Simulation summary

## LiScSn2O6 (No. 146), +2.4% strain along [0001], no Poisson relaxation
r²SCAN+rVV10 results
strain energy: 4.929 meV per atom
stress along the uniaxial loading direction (positive for tension): 5.721 GPa

## TiMoPd (P4/nmm), on the lattice of VMoPd
r2SCAN meta-GGA results
lowest optical phonon frequency at Γ (imaginary shown as negative): 105.4 cm^-1

## Cd3ZnSe2Te2 (No. 160)
DFT (PBEsol) results
remark: without LO-TO splitting
highest phonon wavenumber at q = 0 (without LO–TO splitting): 192 cm^-1

## CsRb5Cl2Br4 (No. 12)
r²SCAN+D3(BJ) results
E_f: -2.19 eV atom⁻¹

## LiLuSiCO6 (R3)
DFT-LDA results
remark: doubtful: the cell and its end members may not have kept one structure
energy of mixing ΔE_mix (reference states: LiLuC2O6 and LiLuSi2O6, both in space group R-3): 147.8 meV per atom

## TaNi2 (No. 227)
revTPSS results
volume per atom: 12.5 Å³/atom
measured: TaNi2 (I4/mmm): volume = 13.11 Å³/atom (diffraction)

## NbPt2S5Se (P3m1)
HSE06+D3(BJ) results
D(E) averaged from about 0.2 eV below to about 0.2 eV above EF: 0.219 states/eV per atom

## Ga7P3As2Sb2 (R3m)
DFT (PBEsol) results
theoretical energy gap: 0.00 eV

## SrCr2C2 (I4/mmm)
r2SCAN meta-GGA results
D(E) averaged from about 0.2 eV below to about 0.2 eV above EF: 0.485 states/eV per atom
degree of spin polarisation around EF: 23.44 %
maximum spin magnetic moment on a single atom: 1.820 μ_B

## ZrMoS4 (Pmmn)
GFN1-xTB (tight binding) results
remark: doubtful: it relaxed to a cell whose proportions differ from the given one's by over 8%
theoretical energy gap: 0.13 eV

## CsRb2AuF4 (No. 44)
PBE0 results
theoretical direct gap Eg,dir: 3.517 eV

## Rh3P3I5Cl (No. 157)
M08-HX results
theoretical energy gap: 3.00 eV

## BeZn4S4Se (Imm2)
r2SCAN meta-GGA results
remark: without LO-TO splitting
highest phonon wavenumber at q = 0 (without LO–TO splitting): 552 cm^-1

## V4C2AsSe (No. 187)
PET-MAD-S 1.6 (machine-learned potential) results
lowest optical phonon frequency at Γ (imaginary shown as negative): 121.7 cm^-1

## Ta3Nb3Pt2 (No. 25)
r2SCAN meta-GGA results
lattice parameter a: 5.136 Å
cell length b: 5.197 Å
lattice parameter c: 5.171 Å
density: 14.58 g/cm³
average nearest-neighbour interatomic distance: 2.646 Å

## ScMoFe4 (No. 216)
OFR2 results
remark: doubtful
E_f: -0.03 eV atom⁻¹